Calculated properties

1. ordered SrTe$_{0.75}$S$_{0.25}$ [Pm$\bar{3}$m]: PBE+D3(BJ) (remark: doubtful: it includes the strain energy of another functional's geometry) energy of mixing from SrS and SrTe in the Fm-3m structure 61.61 meV/atom
2. HfRuPdSi$_{2}$ [I$\bar{4}$m2]: PET-OMAD-S (machine-learned potential) (remark: without LO-TO splitting) top optical phonon 588 cm-1
3. Ru$_{2}$Ir [P$\bar{3}$m1]: PET-OMAD-S (machine-learned potential) bulk modulus 335 GPa; vs experiment: Ru2Ir (alloy, P63/mmc): bulk modulus 316 GPa (X-ray diffraction in a diamond anvil cell)
4. NaNCS [R3m]: GGA-PBEsol lowest optical phonon at the zone centre (negative if imaginary) 86.57 cm⁻¹